Computed values

Q: What does PBE give for Ga3 Rb1 (space group I-4m2) ((100) in-plane biaxial strain of +2.4%)?
A: The volume is 27.0 Å³/atom.

Q: What does r2SCAN give for VWGe2Si2 (space group P4/mmm) (-2% biaxial strain in the (001) plane)?
A: The strain normal to the (001) plane is 0.934 %.

Task: estimate the PBEsol result for MgSnN2 (space group P3m1) (on the lattice of MgGeN2).
Answer: theoretical band gap 0.17 eV
Measurements on unstrained MgSnN2 (alloy, Fm-3m) find a band gap of 2.3 eV.

Q: What does rigid-ion Morse (force field) give for zirconia (space group Pca21)?
A: The shear modulus (Hill average) is 154.3 GPa, the Young's modulus (Hill average) is 391.6 GPa, the energy relative to the P21/c structure is -5.28 meV/atom, the Poisson's ratio (Hill average) is 0.269, the longitudinal speed of sound in a polycrystal is 9.040 km/s and the transverse speed of sound in a polycrystal is 5.081 km/s.
Measurements on ZrO2 (monoclinic, P21/c) find a shear modulus of 96 GPa (polycrystal, 298 K). Measurements on ZrO2 (phase not stated) find a Young's modulus of 190 GPa (298 K), a Poisson's ratio of 0.3 (commercial gauge block ceramic), a longitudinal speed of sound of 7.02 km/s (ceramic, sample density 5.70 g/cm3) and a transverse speed of sound of 3660 m/s (ceramic, sample density 5.70 g/cm3).

Q: What does PBEsol give for Ge4 Ni1 Pd2 Ru1 (space group Pm)?
A: The theoretical band gap is 0.00 eV.

Q: What does PW91 give for Cr1 N2 Ta1 (space group Pmm2) (with the lattice vectors of TaWN2)?
A: The density of states within about 0.2 eV of the Fermi level is 0.487 states/eV per atom, the mean Fermi velocity is 2.039 10⁵ m/s, the spin polarisation near the Fermi level is 65.26 % and the largest spin moment on one atom is 1.012 μB.

Q: What does PBE+D4 give for Ga7 P4 Sb3 (space group Cm) (Cm ordered phase, 52% dissimilar pairs) (remark: doubtful: it includes the strain energy of another functional's geometry)?
A: The energy of formation is -0.20 eV/atom.

Q: What does PBEsol give for ordered Cs0.5K0.5PbCl3 (space group P4/mmm)?
A: The density is 3.772 g/cm³, the mean distance to the nearest neighbour is 3.025 Å, the lattice constant a is 5.598 Å, the lattice constant c is 11.23 Å and the mean distance from the Pb site to its 6 nearest neighbours is 2.802 Å.

Q: What does HSE06 give for Se4 Sn3 Te2 (space group P-3m1)?
A: The theoretical band gap is 0.00 eV.

Task: estimate the PET-OMat-S (machine-learned potential) result for Au4InBi (space group R3).
Answer: volume 21.3 Å³/atom

Q: What does r2SCAN+rVV10 give for ordered W0.75Mo0.25Te2 (space group P-6m2)?
A: The bulk modulus is 40 GPa.

Q: What does PBE give for Mn2OSe (space group R-3m) (remark: doubtful: it includes the strain energy of another functional's geometry)?
A: The energy of formation is -0.64 eV/atom.

Task: estimate the PBE result for lanarkite (Pb2SO5) (uniaxial strain ∥ [010]: -2%).
Answer: longest distance from Pb to its first shell of neighbours 2.800 Å and mean transverse strain 0.447 %

Q: What does PBE give for ordered Cd2P3I0.5Cl0.5 (space group C2)?
A: The mean electron mass is 0.32 m_e.

Task: estimate the PBE result for Al2 N1 P1 Sr4 (space group Amm2).
Answer: density of states within about 0.2 eV of the Fermi level 0.468 states/eV per atom

Q: What does PET-OMat-S (machine-learned potential) give for calcite-type aluminum orthoborate?
A: The bulk modulus is 200 GPa.
In the lab, it shows a bulk modulus of 207.2 GPa (synchrotron powder XRD in a diamond anvil cell at room temperature).

Q: What does PET-OMat-S (machine-learned potential) give for MnS (space group I-4m2) (remark: doubtful)?
A: The volume is 22.6 Å³/atom.
Experiment gives MnS (F-43m) a volume of 21.95 Å³/atom (diffraction).

Q: What does PBE give for Cu1 Ga1 S1 Se1 (space group Cc) (ε_biax = +2.4% in the (100) plane, all other strains zero)?
A: The energy relative to the unstrained cell is 11.24 meV/atom and the mean in-plane stress, positive in tension is 3.455 GPa.

Task: estimate the MACE-MPA-0 (machine-learned potential) result for Ir1 Pt1 Si1 (space group F-43m) (remark: without LO-TO splitting).
Answer: top optical phonon 330 cm-1

Q: What does LDA give for Al2AsSb (space group R3m) (remark: doubtful)?
A: The theoretical band gap is 0.51 eV.

Q: What does PBE give for Pb2AlNbO6 (space group P4/mmm) (on the lattice of Pb2FeNbO6)?
A: The theoretical band gap is 1.24 eV.

Q: What does LDA give for La3Al (space group Pm-3m)?
A: The theoretical band gap is 0.00 eV.
As measured, it has a band gap of 0 eV (a metal, no gap).

Q: What does rev-vdW-DF2 give for Mo1 S1 Se3 Ta1 (space group P3m1)?
A: The energy of formation is -0.82 eV/atom.

Q: What does LAK give for Al1 N4 Sc2 Y1 (space group I4/mmm) (uniaxial strain ∥ [100]: +3%)?
A: The mean electron mass is 0.33 m_e.

Task: estimate the PBEsol result for cubic strontium nickel tungstate.
Answer: energy of formation -2.40 eV/atom

Q: What does PBE give for ordered Cd0.5Zn0.5O (space group P4/mmm)?
A: The energy of formation is -1.05 eV/atom.

Q: What does PBE give for zircon-type lutetium orthovanadate (uniaxial strain ∥ [001]: +4.5%)?
A: The lattice constant a is 7.000 Å, the lattice constant c is 6.538 Å, the density is 6.011 g/cm³, the mean distance to the nearest neighbour is 1.812 Å, the shortest distance from O to its first shell of neighbours is 1.726 Å and the longest distance from O to its first shell of neighbours is 1.726 Å.
When unstrained LuVO4 (zircon type, I41/amd) is measured, a = 7.024, c = 6.232 Å and the density is 6.23 g/cm³.

Task: estimate the PBE result for Al2 Cs1 Ge2 La1 (space group Pmm2) ((001) in-plane biaxial strain of +2.4%).
Answer: longest distance from Al to its first shell of neighbours 2.720 Å and strain normal to the (001) plane -1.457 %

Task: estimate the RPBE result for Sc2 Se2 Te1 (space group I-4m2) (remark: doubtful: the cell is unstable against strain in DFT).
Answer: shear modulus (Hill average) 15.42 GPa, Young's modulus (Hill average) 41.74 GPa, elastic constant C11 66.81 GPa, elastic constant C12 30.80 GPa, elastic constant C13 36.33 GPa and elastic constant C33 94.44 GPa

Q: What does GLLB-SC give for ordered CuIn0.5Al0.5O2 (space group C2/m) (uniaxial strain ∥ [010]: +0.8%)?
A: The theoretical smallest direct gap is 2.651 eV.

Task: estimate the PBEsol result for SnSi7 (space group P3m1).
Answer: volume 21.5 Å³/atom

Q: What does PBE give for Ga2 H3 O9 P3 (space group P63/m) (remark: doubtful)?
A: The hole mass (harmonic mean over directions) is 6.165 m_e.